Relaxed structures from a DFT study of GaP (F-43m) with O on 1.56% of the P sites (3.9×10²⁰ cm⁻³); periodic array of neutral dopants, at the undoped r2SCAN lattice

They can include metastable forms, forms that only their symmetry keeps from distorting, and reference structures, such as a clean host or a free molecule. Many lattices were held, and may come from another functional.

A doped cell (64 Ga, 1 O and 63 P atoms), relaxed in r2SCAN on the undoped crystal's lattice:
128
Lattice="0 10.904 10.904 10.904 0 10.904 10.904 10.904 0" pbc="T T T"
Ga 2.705 2.705 0.001
Ga 5.473 5.473 0.001
Ga 8.3 8.3 0.122
Ga 10.782 10.782 0.122
P 1.32 1.32 1.366
P 4.089 4.089 1.357
P 6.858 6.858 1.366
O 9.541 9.541 1.363
Ga 10.782 8.3 2.604
Ga 8.3 10.782 2.604
Ga 5.45 2.728 2.724
Ga 2.728 5.45 2.724
Ga 8.175 5.456 2.729
Ga 5.456 8.175 2.729
Ga 13.626 10.907 2.729
Ga 10.907 13.626 2.729
P 9.538 6.858 4.046
P 6.858 9.538 4.046
P 12.224 9.543 4.046
P 9.543 12.224 4.046
P 4.089 1.363 4.089
P 1.363 4.089 4.089
P 6.815 4.089 4.089
P 4.089 6.815 4.089
Ga 10.903 5.473 5.431
Ga 8.175 8.175 5.448
Ga 13.609 8.179 5.431
Ga 5.473 10.903 5.431
Ga 10.907 10.907 5.448
Ga 8.179 13.609 5.431
Ga 2.726 2.726 5.452
Ga 8.18 2.728 5.454
Ga 5.452 5.452 5.452
Ga 2.728 8.18 5.454
Ga 16.354 10.902 5.454
Ga 10.902 16.354 5.454
P 6.815 1.363 6.815
P 4.089 4.089 6.815
P 9.547 4.089 6.815
P 1.363 6.815 6.815
P 6.815 6.815 6.815
P 12.264 6.818 6.812
P 4.089 9.547 6.815
P 9.541 9.541 6.811
P 14.993 9.535 6.815
P 6.818 12.264 6.812
P 12.267 12.267 6.815
P 9.535 14.993 6.815
Ga 5.452 2.726 8.178
Ga 10.903 2.705 8.199
Ga 2.726 5.452 8.178
Ga 8.18 5.45 8.176
Ga 13.63 5.452 8.178
Ga 5.45 8.18 8.176
Ga 10.902 8.18 8.177
Ga 16.377 8.179 8.199
Ga 2.705 10.903 8.199
Ga 8.18 10.902 8.177
Ga 13.632 10.902 8.176
Ga 19.079 10.907 8.182
Ga 5.452 13.63 8.178
Ga 10.902 13.632 8.176
Ga 8.179 16.377 8.199
Ga 10.907 19.079 8.182
P 6.815 4.089 9.541
P 12.264 4.086 9.544
P 4.089 6.815 9.541
P 9.54 6.815 9.541
P 14.996 6.818 9.544
P 6.815 9.54 9.541
P 12.267 9.541 9.541
P 4.086 12.264 9.544
P 9.541 12.267 9.541
P 14.993 12.267 9.541
P 6.818 14.996 9.544
P 12.267 14.993 9.541
P 9.538 1.32 9.584
P 1.32 9.538 9.584
P 17.762 9.543 9.584
P 9.543 17.762 9.584
Ga 10.902 5.451 10.906
Ga 8.178 8.178 10.904
Ga 13.63 8.18 10.906
Ga 5.451 10.902 10.906
Ga 10.904 10.904 10.904
Ga 16.36 10.907 10.901
Ga 8.18 13.63 10.906
Ga 13.632 13.632 10.906
Ga 19.079 13.626 10.901
Ga 10.907 16.36 10.901
Ga 16.354 16.354 10.906
Ga 13.626 19.079 10.901
P 9.541 4.085 12.267
P 6.815 6.815 12.266
P 12.267 6.815 12.267
P 4.085 9.541 12.267
P 9.541 9.541 12.267
P 14.997 9.541 12.267
P 17.762 12.224 12.264
P 6.815 12.267 12.267
P 12.267 12.267 12.266
P 9.541 14.997 12.267
P 14.993 14.993 12.273
P 12.224 17.762 12.264
Ga 8.18 5.451 13.628
Ga 5.451 8.18 13.628
Ga 10.904 8.178 13.63
Ga 8.178 10.904 13.63
Ga 13.63 10.902 13.628
Ga 10.902 13.63 13.628
Ga 16.377 13.609 13.629
Ga 13.609 16.377 13.629
P 9.541 6.815 14.993
P 6.815 9.541 14.993
P 12.267 9.54 14.993
P 9.54 12.267 14.993
P 14.996 12.264 14.99
P 12.264 14.996 14.99
P 17.722 14.99 14.99
P 14.99 17.722 14.99
Ga 8.18 8.18 16.356
Ga 10.902 10.902 16.356
Ga 13.63 13.63 16.356
Ga 16.356 16.356 16.356
P 9.541 9.541 17.723
P 12.264 12.264 17.722
P 14.993 14.993 17.719
P 17.722 17.722 17.722
